First-principles data

Formula; Space group; Functional; Remark; Result; expt.
KLa(SO4)2·H2O; P3221; DFT (r2SCAN); -; calculated smallest direct gap 5.32 eV; -
As2SO6; P2_12_12, #18; GW (G0W0 from r2SCAN); -; "calculated smallest direct gap 7.30 eV; spectral weight of the quasiparticle peak at the VBM 0.80; renormalisation factor Z at the conduction-band minimum 0.83; calculated electronic band gap Eg with SOC included 7.00 eV; calculated minimum direct band gap with spin-orbit coupling 7.27 eV"; -
Mg2Ga2Se3S2; P-3m1; hybrid DFT (HSE06); -; "calculated smallest direct gap 1.59 eV; calculated electronic band gap Eg with SOC included 1.46 eV; calculated minimum direct band gap with spin-orbit coupling 1.46 eV"; -
Rb2CuVS4; Fddd, #70; hybrid DFT (HSE06); -; "calculated smallest direct gap 2.59 eV; calculated electronic band gap Eg with SOC included 2.32 eV"; -
caesium trifluoromethoxide; P2_1/c, #14; hybrid DFT (HSE06); -; "calculated smallest direct gap 8.06 eV; calculated electronic band gap Eg with SOC included 8.01 eV"; -
Dy6TeO12; R-3, #148; hybrid DFT (HSE06); 4f levels left out; "calculated smallest direct gap 4.76 eV; calculated electronic band gap Eg with SOC included 4.59 eV; calculated minimum direct band gap with spin-orbit coupling 4.75 eV"; -
Sr2AgBi; Fm-3m, #225; r2SCAN+rVV10; -; "calculated smallest direct gap 0.20 eV; calculated electronic band gap Eg with SOC included 0.00 eV"; -
yttrium oxyfluoride; P2_1/c, #14; hybrid DFT (HSE06); -; "calculated smallest direct gap 6.79 eV; calculated electronic band gap Eg with SOC included 6.66 eV"; YOF (R-3m): band gap = 7.2 eV (powder)
Rb2K2V2O7; C2/m, #12; hybrid DFT (HSE06); -; "calculated smallest direct gap 5.18 eV; calculated electronic band gap Eg with SOC included 5.08 eV"; -
BaOs2O8; C2/m, #12; hybrid DFT (HSE06); -; calculated smallest direct gap 1.72 eV; -
cesium hexachlorogermanate; Fm-3m, #225; hybrid DFT (HSE06); -; "calculated smallest direct gap 3.46 eV; calculated electronic band gap Eg with SOC included 3.44 eV"; -
BaDy2Se4; Pnma, #62; r2SCAN+rVV10; 4f levels left out; calculated smallest direct gap 1.67 eV; -